{"formula": "Ba5In4Te4S7", "sg": "Imm2", "case": "on the r2SCAN+rVV10 structure", "xc": "G₀W₀@r2SCAN, plus r2SCAN's shift by spin-orbit coupling", "theoretical Eg [eV]": 2.51, "experiment": "band gap = 2.13 eV (optical absorption edge)"}
{"formula": "chalcopyrite zinc tin arsenide", "xc": "B3LYP", "theoretical Eg [eV]": 0.53, "experiment": "band gap = 0.67 eV"}
{"formula": "AgAsSe2", "sg": "R-3m", "case": "on the r2SCAN structure", "xc": "DD-RSH-CAM with spin-orbit coupling", "theoretical Eg [eV]": 0.28, "experiment": "AgAsSe2 (rocksalt (B1), Fm-3m): band gap = 0.9 eV"}
{"formula": "strontium indate (SrIn2O4)", "sg": "Pnma", "case": "on the r2SCAN structure", "xc": "HISS", "theoretical Eg [eV]": 4.40, "experiment": "band gap = 3.67 eV (orthorhombic, powder, diffuse reflectance)"}
{"formula": "Bi2I4O13", "sg": "P212121", "xc": "HSE06, corrected for spin-orbit coupling", "theoretical Eg [eV]": 4.12}
{"formula": "Na2Be4(B2O5)(BO3)2", "sg": "P1", "case": "on the r2SCAN structure", "xc": "DFT-HSE06", "theoretical Eg [eV]": 6.85}
{"formula": "lanthanum orthoferrite (LaFeO3)", "xc": "r2SCAN0", "theoretical Eg [eV]": 5.11}
{"formula": "cesium terbium cadmium selenide CsTbCdSe3", "sg": "Cmcm", "xc": "DFT-HSE06", "remark": "4f levels left out", "theoretical Eg [eV]": 3.06, "experiment": "band gap = 2.67 eV (single crystal, (010) face)"}
{"formula": "beta-NaFeO2-type zinc germanium nitride", "case": "on the r2SCAN structure", "xc": "an optimally tuned hybrid with spin-orbit coupling", "theoretical Eg [eV]": 3.54, "experiment": "band gap = 3.4 eV (vapor-liquid-solid grown, photoluminescence)"}
{"formula": "lawsonite (CaAl2Si2O7(OH)2·H2O)", "sg": "Cmcm", "xc": "r2SCAN+D3", "theoretical Eg [eV]": 6.15}
{"formula": "thallium mercury sulfide Tl2Hg3S4", "sg": "C2/c", "case": "on the r2SCAN+rVV10 structure", "xc": "an optimally tuned hybrid with spin-orbit coupling", "theoretical Eg [eV]": 2.33, "experiment": "optical gap = 2.05 eV (at an unstated temperature)"}
{"formula": "K2CeP2O8", "sg": "I41/amd", "case": "on the r2SCAN structure", "xc": "HISS", "theoretical Eg [eV]": 3.83, "experiment": "K2CeP2O8 (P21/c): band gap = 2.46 eV (optical absorption)"}
{"formula": "pyrophanite (MnTiO3)", "sg": "R-3", "case": "on the r2SCAN+U structure", "xc": "G₀W₀@HSE06", "theoretical Eg [eV]": 4.19}
{"formula": "Ba4Ge3S9Cl2", "sg": "P63", "case": "on the r2SCAN+rVV10 structure", "xc": "DFT-HSE06", "theoretical Eg [eV]": 3.78, "experiment": "band gap = 2.91 eV (hexagonal)"}
{"formula": "rock-salt lithium hydride", "case": "on the r2SCAN structure", "xc": "LAK", "theoretical Eg [eV]": 3.92}
{"formula": "Na2CdGe2Se6", "sg": "Cc", "case": "on the r2SCAN+rVV10 structure", "xc": "HSE06 with spin-orbit coupling", "theoretical Eg [eV]": 2.39}
{"formula": "hexagonal terbium indate", "sg": "P63cm", "case": "on the r2SCAN structure", "xc": "HISS", "remark": "4f levels left out", "theoretical Eg [eV]": 4.28}
{"formula": "B20 RuGe", "xc": "DFT-HSE06", "theoretical Eg [eV]": 0.61, "experiment": "band gap = 0.15 eV (B20 cubic, ceramic, electrical resistivity)"}
{"formula": "thorium oxyselenide (ThOSe)", "sg": "P4/nmm", "case": "on the r2SCAN structure", "xc": "LC-ωPBE", "theoretical Eg [eV]": 6.10, "experiment": "band gap = 1.65 eV (single crystal, single-crystal optical absorption)"}
{"formula": "pyrite iron disulfide", "sg": "Pa-3", "case": "on the r2SCAN structure", "xc": "GLLB-SC", "theoretical Eg [eV]": 1.94}
{"formula": "iron oxychloride (FeOCl)", "sg": "Pmmn", "case": "on the r2SCAN+U+rVV10 structure", "xc": "G₀W₀@HSE06 with spin-orbit coupling", "theoretical Eg [eV]": 3.95, "experiment": "band gap = 1.9 eV"}
{"formula": "β-RuP4", "sg": "P-1", "xc": "DFT-HSE06", "theoretical Eg [eV]": 1.95, "experiment": "band gap = 0.64 eV (h, triclinic, powder, 400 to 550 K, thermal gap, twice the resistivity activation energy, resistivity vs temperature)"}
{"formula": "gamma-Ag2WO4", "sg": "Fd-3m", "xc": "PBE0", "theoretical Eg [eV]": 4.10, "experiment": "band gap = 3.21 eV (powder, diffuse reflectance)"}
{"formula": "BaSnS2", "sg": "P21/c", "xc": "revPBE", "theoretical Eg [eV]": 1.66, "experiment": "band gap = 2.4 eV (monoclinic)"}